HISS predicts that RbCuO<sub>2</sub>(100) [Cmcm] (slab thickness = 12.1 Å) has a computed min. direct gap of 3.587 eV.

hybrid DFT (HSE06) gives the (100) surface of Na3TaS4 [I-42m] (15.4 Å film) a computed min. direct gap of 2.808 eV.

vdW-DF3-opt2 predicts that HfNiGe(110) [F-43m] (slab thickness = 12.3 Å) (remark: doubtful: the gap is so narrow that the bands may be crossed or inverted) has a computed min. direct gap of 0.272 eV.

hybrid DFT (HSE06) predicts that PbSnSe<sub>2</sub>(11-20) [R-3m] (slab thickness = 4.3 Å) has a computed min. direct gap of 1.896 eV.

hybrid DFT (HSE06) gives Rb<sub>2</sub>MgCl<sub>2</sub>Br<sub>2</sub>(100) [I4/mmm] (slab thickness = 12.5 Å) a computed min. direct gap of 5.037 eV.

HSE12 predicts that the (100) surface of CdZn4SSe4 [I-4m2] (4.0 Å film) has a computed min. direct gap of 3.354 eV.

hybrid DFT (HSE06) predicts that the (010) surface of Ga2Ge2O7 [C2/m] (4.3 Å film) has a computed min. direct gap of 3.781 eV.

Measurements on Cd0.25Zn0.75S (alloy, P63mc) find a band gap of 3.2 eV (film, optical absorption). DFT-LDA predicts that ordered Cd<sub>0.25</sub>Zn<sub>0.75</sub>S(11-20) [R3m] (slab thickness = 5.8 Å) has a computed min. direct gap of 2.180 eV.

DFT-LDA gives Cs<sub>2</sub>Al<sub>2</sub>P<sub>2</sub>S(010) [C2/m] (slab thickness = 7.9 Å) a computed min. direct gap of 1.506 eV.

hybrid DFT (HSE06) predicts that ordered PdTeSe<sub>0.5</sub>S<sub>0.5</sub>(100) [P2<sub>1</sub>] (slab thickness = 6.1 Å) has a computed min. direct gap of 0.951 eV.

vdW-DF3-opt2 gives CsAlTe<sub>2</sub>(100) [I4/mcm] (slab thickness = 13.5 Å) a computed min. direct gap of 2.082 eV.

GW (G0W0 from r2SCAN) predicts that KZrF<sub>5</sub> [Immm] has a computed min. direct gap of 10.76 eV.

GAM predicts that KPF<sub>6</sub>(11-20) [R-3] (slab thickness = 14.6 Å) has a computed min. direct gap of 7.473 eV.

DFT-LDA predicts that ZrS<sub>2</sub>(001) [Fd-3m] (slab thickness = 10.3 Å) has a computed min. direct gap of 0.619 eV.

DFT-LDA predicts that Cu2SiO3 [Cmc21] has a computed min. direct gap of 1.473 eV.

HSEsol predicts that Ba<sub>2</sub>CdSb<sub>2</sub> [Cmc2<sub>1</sub>] has a computed min. direct gap of 0.967 eV.

DFT (PBEsol) predicts that YLuO<sub>3</sub>(10-11) [R-3] (slab thickness = 9.3 Å) has a computed min. direct gap of 3.040 eV.

mBEEF predicts that BaHAt [P4/nmm] has a computed min. direct gap of 3.335 eV.

r2SCAN+D3(BJ) gives ordered Mg<sub>0.2</sub>Hg<sub>0.6</sub>Zn<sub>0.2</sub>Te [R3m] a computed min. direct gap of 0.194 eV.

r2SCAN+D3(BJ) predicts that TiS2 [C2/m] (remark: doubtful: the gap is so narrow that the bands may be crossed or inverted) has a computed min. direct gap of 0.597 eV.

r2SCAN+rVV10 predicts that ordered Hf<sub>0.5</sub>Zr<sub>0.5</sub>S<sub>1.5</sub>Se<sub>0.5</sub> [C2/m] has a computed min. direct gap of 1.136 eV.

hybrid DFT (HSE06) predicts that Rb<sub>2</sub>ZrBr<sub>6</sub>(111) [Fm-3m] (slab thickness = 12.3 Å) has a computed min. direct gap of 4.043 eV.

Experimentally, W0.2Mo0.8Se2 (alloy, P63/mmc) has a smallest direct gap of 1.55 eV (single crystal, 300 K, A exciton transition energy, exciton binding not added, piezoreflectance). HSE06+D3(BJ) gives ordered W<sub>0.2</sub>Mo<sub>0.8</sub>Se<sub>2</sub> [Cm] a computed min. direct gap of 2.004 eV and a harmonic average of the effective mass of holes over crystal directions of 0.812 m_e.

DFT (PBEsol) gives a film, in (110) orientation, of AgBSe<sub>2</sub> (thickness: approx. 8 Å, indexing: ordered cell) a computed min. direct gap of 1.588 eV.

hybrid DFT (HSE06) predicts that AcZnAsO(100) [P4/nmm] (slab thickness = 8.3 Å) has a computed min. direct gap of 1.728 eV.

DFT (r2SCAN) gives Zn<sub>6</sub>S<sub>5</sub>Se [C2] a computed min. direct gap of 2.517 eV.

HISS gives LaInOSe<sub>2</sub>(110) [Aem2] (slab thickness = 7.9 Å) a computed min. direct gap of 2.652 eV.

DFT (PBEsol) predicts that the (001) surface of BaZnSe2 [Pnma] (22.8 Å film) has a computed min. direct gap of 1.474 eV.

DFT (r2SCAN) gives Sr<sub>2</sub>CdO<sub>3</sub>(001) [Immm] (slab thickness = 10.4 Å) a computed min. direct gap of 1.564 eV.

hybrid DFT (HSE06) predicts that Sr<sub>2</sub>GeN<sub>2</sub>(110) [Cmce] (slab thickness = 4.8 Å) has a computed min. direct gap of 1.735 eV.

HISS gives ThP<sub>2</sub>S<sub>6</sub> [P4<sub>2</sub>/m] a computed min. direct gap of 4.082 eV.

vdW-DF2 gives the (11-20) surface of Ga5N2PAs2 [R3m] (7.3 Å film) a computed min. direct gap of 0.804 eV.